First-principles data

Task: estimate the GGA-PBE result for Ge2 Ni1 Si2 Ti1 [C2].
Answer: volume 14.8 Å³/atom

Q: What does GFN1-xTB (tight binding) give for Sn [Fm-3m] (ε_[111] = +1.2%, uniaxial)?
A: The volume is 20.3 Å³/atom.
Experimentally, unstrained Sn (I41/amd) has a volume of 27.06 Å³/atom (298 K, diffraction).

Task: estimate the PET-OMat-S (machine-learned potential) result for L12 AgPt3.
Answer: volume 16.0 Å³/atom
Measurements on AgPt3 (Pm-3m) find a volume of 14.83 Å³/atom (diffraction).

Task: estimate the optB88-vdW result for InGa3SeS3 [P3m1].
Answer: volume 24.6 Å³/atom

Task: estimate the PET-MAD-S 1.6 (machine-learned potential) result for Ge2 Se3 Sn4 Te3 [P2/m] (at 8 GPa).
Answer: volume 24.7 Å³/atom

Q: What does PET-OMAD-S+D3(BJ) (machine-learned potential) give for Ga2 In2 Se1 Te3 [Fmm2] (under biaxial strain of -2.25% in the (001) plane)?
A: The volume is 24.9 Å³/atom.

Task: estimate the SevenNet-0 (machine-learned potential) result for cubic GaSb (under biaxial strain of +2% in the (001) plane).
Answer: volume 30.6 Å³/atom

Task: estimate the PBE+D3(BJ) result for Cl4 Sn1 [P2/c].
Answer: volume 27.2 Å³/atom

Q: What does GGA-PBE give for W2Ru2GeSi7 [Pm]?
A: The volume is 13.8 Å³/atom.

Q: What does DFT-LDA give for Mg1 O2 Sn1 [P4mm] (at 2 GPa)?
A: The volume is 15.4 Å³/atom.

Q: What does GGA-PBEsol give for CoAgCu4 [Cm]?
A: The volume is 12.2 Å³/atom.

Task: estimate the GGA-PBEsol result for YSc2N3 [P4/mmm] (+1.5% biaxial strain in the (100) plane).
Answer: volume 12.5 Å³/atom

Q: What does GGA-PBE give for Ba1 O6 Sr1 Ta2 [Amm2] (at 16 GPa)?
A: The volume is 12.5 Å³/atom.

Q: What does PBEsol+D3(BJ) give for Ba2 O6 Ti1 Zr1 [P4/mmm] (at 4 GPa)?
A: The volume is 13.0 Å³/atom.

Q: What does r²SCAN give for Ba1 Ca1 F4 [R-3m]?
A: The volume is 16.8 Å³/atom.

Task: estimate the GGA-PBE result for N4 O1 S1 Si2 Ti2 [Cm].
Answer: volume 13.5 Å³/atom

Q: What does r²SCAN give for B6 N5 Sb1 [Cm]?
A: The volume is 8.1 Å³/atom.

Task: estimate the DFT-LDA result for Ir1 O6 Pb2 Sr1 [Fm-3m] (at 6 GPa).
Answer: volume 13.9 Å³/atom

Q: What does GGA-PBEsol give for Al2 In1 N5 Sc2 [Imm2] (Imm2 configuration, 68% heteroatomic pairs)?
A: The volume is 10.4 Å³/atom.

Q: What does EAM (force field) give for Co2AgPd [P2/m] (+0.5% uniaxial strain along [001])?
A: The volume is 13.7 Å³/atom.

Task: estimate the GGA-PBE result for BaCo2AsPO8 [R3] (-1% biaxial strain in the (0001) plane).
Answer: volume 13.0 Å³/atom

Q: What does MACE-MPA-0 (machine-learned potential) give for Ag1 Al3 Li2 O6 [C2/m] (under biaxial strain of -0.8% in the (001) plane)?
A: The volume is 9.4 Å³/atom.

Task: estimate the GGA-PBEsol result for Cd2 Se1 Sn1 Te2 [P-3m1].
Answer: volume 26.4 Å³/atom

Task: estimate the GFN1-xTB (tight binding) result for As2 In4 N1 P1 [P-42m] (at 1 GPa).
Answer: volume 24.0 Å³/atom

Q: What does SevenNet-0 (machine-learned potential) give for Co3 Ni1 Si8 [Pm-3m]?
A: The volume is 13.0 Å³/atom.

Q: What does MACE-MPA-0 (machine-learned potential) give for Al2 Co1 Ni1 [P3m1]?
A: The volume is 12.9 Å³/atom.

Task: estimate the GGA-PBE result for CoS [P63/mmc] (at 2 GPa).
Answer: volume 12.3 Å³/atom
When CoS (P63/mmc) at ambient pressure is measured, the volume is 12.66 Å³/atom (diffraction).

Task: estimate the PBE+D4 result for 2H-SiC [P6_3mc].
Answer: volume 10.3 Å³/atom
Experiment gives it a volume of 10.34 Å³/atom (diffraction).

Task: estimate the GGA-PBE result for AlB2-type CaSi2 [P6/mmm].
Answer: volume 20.5 Å³/atom
As measured, CaSi2 (P-3m1) has a volume of 22.25 Å³/atom (diffraction).

Q: What does r²SCAN give for C1 Hf1 N1 Zr1 [Cm]?
A: The volume is 12.3 Å³/atom.

Q: What does SevenNet-l3i5 (machine-learned potential) give for anatase TiO2 [I4_1/amd]?
A: The volume is 11.7 Å³/atom.
In the lab, it shows a volume of 11.36 Å³/atom (diffraction).

Task: estimate the revTPSS result for Al1 Ti1 [Cmmm].
Answer: volume 15.9 Å³/atom